DFT results

N20Nb15Ru (Cm); r2SCAN; volume 11.2 Å³/atom
C2CaO6Zn (R-3); r2SCAN; volume 10.7 Å³/atom
NTa2Zr (P4/nmm); r2SCAN; volume 15.4 Å³/atom
GePtS (Pca21); r2SCAN; volume 17.1 Å³/atom
Ba2S3 (I41md); vdW-DF-cx; volume 27.7 Å³/atom
CdHgSTe (R3m); HSE06+D3; volume 28.9 Å³/atom
PdTe5V (Cmcm), no spin; r2SCAN+rVV10; volume 26.7 Å³/atom
GePd6Sr2 (C2/m); r2SCAN; volume 19.1 Å³/atom
CHf3N2 (Immm); PBEsol; volume 11.7 Å³/atom
hcp zinc, no spin; r2SCAN+rVV10; volume 14.1 Å³/atom; vs measured: Zn (P63/mmc): volume = 15.21 Å³/atom (diffraction)
B15GaSe16 (Cm); r2SCAN+D4; volume 16.8 Å³/atom
GeSeTh (I4/mmm); r2SCAN; volume 24.3 Å³/atom
CaCl2-type platinum dioxide, no spin; r2SCAN+U+rVV10; volume 10.6 Å³/atom
Ca15Ge16O48Sn (Cm); r2SCANh; volume 10.3 Å³/atom
O12P4SnZn (P21/c), no spin; r2SCAN; volume 13.2 Å³/atom
AsMnNa (P4/nmm); r2SCAN; volume 20.4 Å³/atom; vs measured: volume = 20.87 Å³/atom (diffraction)